{"formula": "K3P", "sg": "P63/mmc", "xc": "PET-OMAD-S (machine-learned potential)", "atomic volume [Å^3/atom]": 34.1}
{"formula": "monoclinic ZrO2", "sg": "P21/c", "case": "-0.75% uniaxial strain along [010]", "lab value": "unstrained ZrO2 (P21/c): volume = 11.73 Å³/atom (298 K, diffraction)", "xc": "rigid-ion Morse (force field)", "atomic volume [Å^3/atom]": 11.8}
{"formula": "hexagonal NaPt3B", "sg": "P6/mmm", "lab value": "volume = 14.67 Å³/atom (diffraction)", "xc": "DFT (PBEsol)", "atomic volume [Å^3/atom]": 14.6}
{"formula": "trigonal Mg2Cd2HgSe5", "sg": "P3m1", "case": "+3% (11-20) biaxial strain", "xc": "MACE-MPA-0 (machine-learned potential)", "atomic volume [Å^3/atom]": 30.1}
{"formula": "tetragonal K3TaNb2O9", "sg": "P4mm", "case": "+1% [110] uniaxial strain", "xc": "MACE-MPA-0 (machine-learned potential)", "atomic volume [Å^3/atom]": 13.5}
{"formula": "orthorhombic LiH2N", "sg": "Pccn", "lab value": "LiH2N (I-4): volume = 8.15 Å³/atom (diffraction)", "xc": "PBE+D3(BJ)", "atomic volume [Å^3/atom]": 7.1}
{"formula": "trigonal ScGe2SbTe5", "sg": "P3m1", "xc": "DFT-LDA", "atomic volume [Å^3/atom]": 27.8}
{"formula": "HfTi3Si8", "sg": "C222", "case": "-1% biaxial strain in the (001) plane", "xc": "PET-MAD-S 1.6 (machine-learned potential)", "atomic volume [Å^3/atom]": 14.2}